Simulation summary

With HSE06, we obtain for Y<sub>6</sub>In<sub>2</sub>GaP<sub>3</sub> in C2/m (+1% biaxial strain in the (010) plane, other dimensions held) a calculated bandgap of 0.0 eV.

With HSE06, we obtain for B-Ta2O5 in C2/c (-1.5% biaxial strain in the (001) plane) a calculated minimum vertical band gap of 5.050 eV. Measurements on unstrained Ta2O5 (Amm2) find a band gap of 4.0 eV (powder, diffuse reflectance).

With PBEsol+DMFT, we obtain for molybdenum(III) chloride in R-3c a calculated bandgap of 1.6 eV.

With LDA (VWN), we obtain for 6H-SiC in P63mc (+3% biaxial strain in the (11-20) plane) a calculated minimum vertical band gap of 2.902 eV. In the lab, unstrained SiC (3C, F-43m) shows a smallest direct gap of 6.0 eV (298 K).

With LDA, we obtain for HfZr<sub>3</sub>Se<sub>6</sub>Te<sub>2</sub> in P3m1 (remark: doubtful: it includes the strain energy of another functional's geometry) a formation enthalpy of -1.3 eV per atom.

Calculations on LiAlTe<sub>2</sub>O<sub>8</sub> in C2/m with MS-PBEl yield a cell volume per atom of 14 Å³/atom.

Calculations on KAs in Cmcm with LDA (remark: doubtful) yield a Fermi velocity averaged over the Fermi surface of 5.031 10⁵ m/s.

With r2SCAN+D3(BJ), we obtain for TiSSe in R-3m a volumetric mass density of 4.242 g/cc, a mean nearest-neighbor separation of 2.455 angstrom, an a of 3.462 angstrom, a unit-cell edge length c of 35.95 angstrom and an average Ti-site bond length (6 nearest neighbors) of 2.481 angstrom.

With optB88-vdW, we obtain for BaMnSn in P4/nmm a net magnetization of 0.0 μB/atom.

With HSE06, we obtain for Zr<sub>6</sub>PtAg in Pm-3 a cell volume per atom of 21 Å³/atom.

With HISS, we obtain for Y<sub>3</sub>PdAg<sub>2</sub> in P4/mmm a calculated bandgap of 0.0 eV.

With HSE06, we obtain for Ge<sub>5</sub>Si<sub>3</sub> in Cm (remark: without LO-TO splitting) a highest Γ-point phonon frequency of 416 cm-1.

Calculations on Hf3Zr in Pm-3m with WC yield an average DOS within approximately ±0.2 eV of the Fermi level of 1.548 states/eV per atom and a Fermi velocity averaged over the Fermi surface of 3.915 10⁵ m/s.

With r²SCAN, we obtain for TiNi<sub>2</sub>Si<sub>2</sub> in P4/mbm a volumetric mass density of 6.103 g/cc, a mean nearest-neighbor separation of 2.414 angstrom, an a of 6.848 angstrom, a unit-cell edge length c of 2.570 angstrom and an average Ti-site bond length (14 nearest neighbors) of 2.784 angstrom.

With r²SCAN, we obtain for LaRuP in P4/nmm an average DOS within approximately ±0.2 eV of the Fermi level of 0.276 states/eV per atom.

Calculations on GeSi5 in Imm2 (+2% uniaxial strain along [001]) with r²SCAN yield a cell volume per atom of 21 Å³/atom.

With MACE-MPA-0 (machine-learned potential), we obtain for Sr3TiAl2O9 in P-3m1 (+1% biaxial strain in the (0001) plane, other dimensions held) an elastic strain energy of 2.629 meV per atom and an avg. in-plane stress (+ = tension) of 3.553 GPa.

Calculations on MgTiAuPd in F-43m with r2SCAN+SOC yield a cell volume per atom of 16 Å³/atom.

Calculations on TiHfSi<sub>2</sub> in Pmc2<sub>1</sub> with vdW-DF3-opt1 (remark: doubtful: it includes the strain energy of another functional's geometry) yield a formation enthalpy of -0.8 eV per atom.

With r²SCAN, we obtain for Na<sub>4</sub>SrP<sub>2</sub> in R-3m a cell volume per atom of 24 Å³/atom.

With MEAM (force field), we obtain for FeSi-type PdAl (+1% biaxial strain in the (001) plane) an elastic strain energy of 1.812 meV per atom and an avg. in-plane stress (+ = tension) of 2.124 GPa.

Calculations on V<sub>4</sub>Rh in C2/m with MACE-MPA-0 (machine-learned potential) yield a bulk modulus B of 207 GPa.

With HSE06, we obtain for strontium nitride fluoride in R-3m (on the lattice of Ba2NF) a calculated bandgap of 2.0 eV.

Calculations on InMnGaF<sub>6</sub> in P312 with r2SCAN+rVV10 yield a formation enthalpy of -2.7 eV per atom.